{"formula": "rhombohedral Au1 Li1 O2 Zn1", "sg": "R3m", "xc": "r2SCAN+rVV10", "calculated Eg [eV]": 0.87}
{"formula": "tetragonal ordered Hf₀.₂₅Ti₀.₇₅O₂", "sg": "P4̄m2", "xc": "DFT-HSE06", "calculated Eg [eV]": 3.67}
{"formula": "cubic Re3 V1", "sg": "Fm3̄m", "case": "spin-paired calculation", "xc": "DFT-r2SCAN", "calculated Eg [eV]": 0.00, "experimental value": "Re3 V1 (phase not stated): band gap 0 eV (a metal, no gap)"}
{"formula": "TlBa2TaO6", "sg": "I4/m", "xc": "r2SCANh", "calculated Eg [eV]": 3.67}
{"formula": "hexagonal B1 Rh1 U1", "sg": "P6₃/mmc", "xc": "DFT-PBE", "calculated Eg [eV]": 0.00}
{"formula": "rhombohedral Ga2 La2 Zn15", "sg": "R3̄m", "xc": "DFT-r2SCAN", "calculated Eg [eV]": 0.00}
{"formula": "Ba2HfSnO6", "sg": "Fm-3m", "xc": "GW (G0W0 from r2SCAN)", "calculated Eg [eV]": 6.35}
{"formula": "spinel zinc cobaltite", "xc": "DFT-HSE06", "calculated Eg [eV]": 4.01, "experimental value": "ZnCo2O4 (Fd-3m): band gap 1.3 eV (film, x-ray photoemission and absorption with optical spectroscopy)"}
{"formula": "triclinic K3 P7 S19", "sg": "P1", "xc": "DD-r2SCANH", "calculated Eg [eV]": 3.33}
{"formula": "monoclinic Ag3 Rb1 Se2", "sg": "C2/m", "xc": "DFT-HSE06", "calculated Eg [eV]": 0.82}
{"formula": "Tl2MnFe2S5", "sg": "Imm2", "xc": "DFT-r2SCAN", "calculated Eg [eV]": 0.39}
{"formula": "monoclinic Ba1 N4 Sn1 Zn3", "sg": "Cm", "xc": "DFT-HSE06", "calculated Eg [eV]": 1.53}
{"formula": "monoclinic Mg2 N3 P1", "sg": "Cc", "xc": "DD-RSH-CAM", "calculated Eg [eV]": 5.81, "experimental value": "Mg2 N3 P1 (Cmc21): band gap 5.0 eV (powder, diffuse reflectance)"}
{"formula": "tetragonal Ba1 Bi2 Zn2", "sg": "I4/mmm", "case": "spin-paired calculation", "xc": "DFT-r2SCAN", "calculated Eg [eV]": 0.00}
{"formula": "Na2Ca2(O2)3", "sg": "I213", "xc": "DFT-HSE06", "calculated Eg [eV]": 5.25}
{"formula": "cubic sodium hexafluoroindate", "sg": "Fm3̄m", "xc": "DFT-HSE06", "calculated Eg [eV]": 6.93}